DFT results

* As (Pm-3m): r²SCAN mean atomic volume 19.8 Å³ per atom; vs experimental value: As (R-3m): volume 21.33 Å³/atom (78 K, diffraction)
* dirubidium carbonate (P63/mmc): r²SCAN mean atomic volume 18.5 Å³ per atom; vs experimental value: Rb2CO3 (P21/c): volume 17.97 Å³/atom (diffraction)
* rubidium metatitanate (P21/m): r²SCAN mean atomic volume 18.1 Å³ per atom
* KB6 (Pm-3m): r²SCAN mean atomic volume 10.7 Å³ per atom
* RhTe6I3 (R-3c): r2SCAN+D4 mean atomic volume 34.9 Å³ per atom
* lithium palladium copper hydride (LiPdCuH2) (P3m1): r²SCAN mean atomic volume 9.1 Å³ per atom
* calcium nickel silicide (CaNi2Si) (Pnma): r²SCAN mean atomic volume 15.2 Å³ per atom; vs experimental value: CaNi2Si (P63/mmc): volume 17.16 Å³/atom (diffraction)
* NiS2 (P-4m2): r²SCAN mean atomic volume 18.9 Å³ per atom; vs experimental value: NiS2 (Pa-3): volume 15.33 Å³/atom (diffraction)
* KTmS2 (R-3m): r²SCAN mean atomic volume 25.0 Å³ per atom; vs experimental value: volume 24.92 Å³/atom (293 K, diffraction)
* scandium beryllium phosphide (ScBe4P4) (P-3m1): r²SCAN mean atomic volume 14.7 Å³ per atom
* KMgBi (P4/nmm): r2SCAN+rVV10 mean atomic volume 33.0 Å³ per atom
* SiNF (Pca21): r2SCAN+D4 mean atomic volume 11.4 Å³ per atom
* potassium zinc antimonide (K4ZnSb2) (R-3m): r2SCAN+rVV10 mean atomic volume 41.8 Å³ per atom
* lead tungsten oxide (P2/c): HSE mean atomic volume 15.5 Å³ per atom; vs experimental value: PbWO4 (I41/a): volume 14.87 Å³/atom (1 K, diffraction)
* iron manganese silicide (Fe2MnSi) (Fm-3m): r²SCAN mean atomic volume 10.8 Å³ per atom; vs experimental value: volume 10.92 Å³/atom (diffraction)
* YAB (YAl3(BO3)4) (R32): r²SCAN mean atomic volume 9.0 Å³ per atom; vs experimental value: volume 9.02 Å³/atom (diffraction)
* Ca-Pd-Sn compound CaPdSn (Pnma): r²SCAN mean atomic volume 22.6 Å³ per atom
* monazite-type neodymium orthovanadate: r²SCAN mean atomic volume 13.4 Å³ per atom; vs experimental value: NdVO4 (I41/amd): volume 14.39 Å³/atom (diffraction)
* Li7TaO4F4 (I4/mmm): r²SCAN mean atomic volume 8.4 Å³ per atom
* B20 cobalt monogermanide (P213): r²SCAN mean atomic volume 12.0 Å³ per atom
* W2ReB2C2 (P63mc): r²SCAN mean atomic volume 9.8 Å³ per atom
* CsScHf2O6 (Imm2): r²SCAN mean atomic volume 16.9 Å³ per atom
* barium silver telluride (BaAg2Te2) (C2/m): r²SCAN mean atomic volume 31.3 Å³ per atom
* Sb(SO4)F (Cc): r²SCAN mean atomic volume 15.8 Å³ per atom
* ZrNbSb (P4/nmm): GGA-PBE mean atomic volume 21.2 Å³ per atom
* B8 aluminum monophosphide: r²SCAN mean atomic volume 16.0 Å³ per atom
* SrSi2B2O8 (Pnma): r2SCAN+rVV10 mean atomic volume 10.9 Å³ per atom; vs experimental value: volume 11.08 Å³/atom (diffraction)
* radium palladium phosphide (RaPd5P3) (Cmcm): r²SCAN mean atomic volume 17.9 Å³ per atom
* NaGaI3Br (P21/c): r2SCAN+rVV10 mean atomic volume 36.8 Å³ per atom
* lithium lead lanthanum selenide (LiPbLaSe3) (Imm2): r2SCAN+rVV10 mean atomic volume 27.1 Å³ per atom
* rhombohedral gallium(III) fluoride: r2SCAN+rVV10 mean atomic volume 11.1 Å³ per atom; vs experimental value: volume 11.77 Å³/atom (293 K, diffraction)
* germanium monophosphide (Fm-3m): GGA-PBEsol mean atomic volume 16.8 Å³ per atom; vs experimental value: GeP (C2/m): volume 20.75 Å³/atom (90 K, diffraction)